Volume: calculated and measured

LiMn(SO4)(OH) (P21/c): calculated: r2SCAN+U 10.6 Å³/atom | measured: 10.56 Å³/atom (diffraction)
YbAgSi (P-62m): calculated: r2SCAN 19.78 Å³/atom | measured: 19.04 Å³/atom (diffraction)
V (Im-3m): calculated: LAK 14.03 Å³/atom; MEAM (force field) 13.92 Å³/atom; r2SCAN 13.28 Å³/atom; HSE06 13.05 Å³/atom; LDA 12.54 Å³/atom; PBE 13.47 Å³/atom; r2SCAN0 13.74 Å³/atom; vdW-DF3-opt2 13.11 Å³/atom | measured: 13.86 Å³/atom (diffraction); 13.73 Å³/atom (diffraction); 13.88 Å³/atom (diffraction); 13.85 Å³/atom (diffraction)
starovaite (KCu5V3O13): calculated: r2SCAN+U 12.04 Å³/atom; r2SCAN 11.95 Å³/atom | measured: 12.09 Å³/atom (diffraction)
RbZn(HSeO3)2Cl (P2/c): calculated: r2SCAN 15.9 Å³/atom | measured: 15.89 Å³/atom (293 K, diffraction)
Ba2Mn(HPO4)2(H2PO4)2 (P21/c): calculated: r2SCAN+U 11.35 Å³/atom; r2SCAN+U+rVV10 11.12 Å³/atom | measured: 11.32 Å³/atom (173 K, diffraction)
KAuSe (Cmcm): calculated: BEEF-vdW 32.61 Å³/atom; HSE06 31.56 Å³/atom; LDA 26.86 Å³/atom; PET-OMAD-S (machine-learned potential) 29.05 Å³/atom; r2SCAN 30.02 Å³/atom; PBE 32.45 Å³/atom; PBEsol 29.16 Å³/atom; r2SCAN+SOC 29.99 Å³/atom | measured: 29.27 Å³/atom (diffraction)
Sr2(HF)2(HF2)2(PF6)F (P4122): calculated: r2SCAN 12.17 Å³/atom | measured: 12.18 Å³/atom (diffraction)